Simulation summary

cubic HgY (space group Pm3̄m, cubic), lattice parameters set to YZn values
functional: PBEsol
calculated bandgap: 0.00 eV

2H-WSe₂, +2% (0001) biaxial strain
functional: r²SCAN0
calculated bandgap: 2.08 eV
observed: unstrained WSe2 (2H, P63/mmc): band gap = 1.2 eV

zinc-blende GaP (space group F4̄3m, cubic)
functional: HSE06@PBE
calculated bandgap: 2.25 eV
observed: band gap = 2.26 eV (cubic, 300 K)

orthorhombic VNb₂N₃ (space group Immm, orthorhombic)
functional: PBE
calculated bandgap: 0.00 eV

monoclinic ordered AlP₀.₃₇₅As₀.₆₂₅ (space group Cm, monoclinic), Cm site ordering, fraction of unlike pairs = 46%
functional: HSE06@PBE
calculated bandgap: 2.09 eV

HfSnS2Se2 (space group P3m1), -1.5% uniaxial strain along [11-20]
functional: GW (G0W0@PBE)
calculated bandgap: 1.25 eV

Zn2SSe (space group Cm), +1% biaxial strain in the (100) plane
functional: HSE06@PBE
calculated bandgap: 2.71 eV

trigonal ordered W₀.₅Mo₀.₅SSe (space group P3m1, trigonal)
functional: PBE+D3(BJ)
calculated bandgap: 0.73 eV
observed: W0.5Mo0.5SSe (alloy, P63/mmc): optical gap = 1.74 eV (nanostructure, UV-Vis absorbance)

rhombohedral Mo₆BaS₈ (space group R3̄, rhombohedral)
functional: r2SCAN
calculated bandgap: 0.00 eV

anatase-type ZrO2 (space group I41/amd), -2% biaxial strain in the (110) plane
functional: GW (G0W0@PBE)
calculated bandgap: 5.55 eV
observed: unstrained ZrO2 (phase not stated): band gap = 5.8 eV (indirect)

trigonal CdBeSeTe (space group P3m1, trigonal)
functional: PBEsol
calculated bandgap: 1.22 eV

MoO₃, freestanding sheet, under an in-plane biaxial strain of +1.5%
functional: HSE06
calculated bandgap: 3.14 eV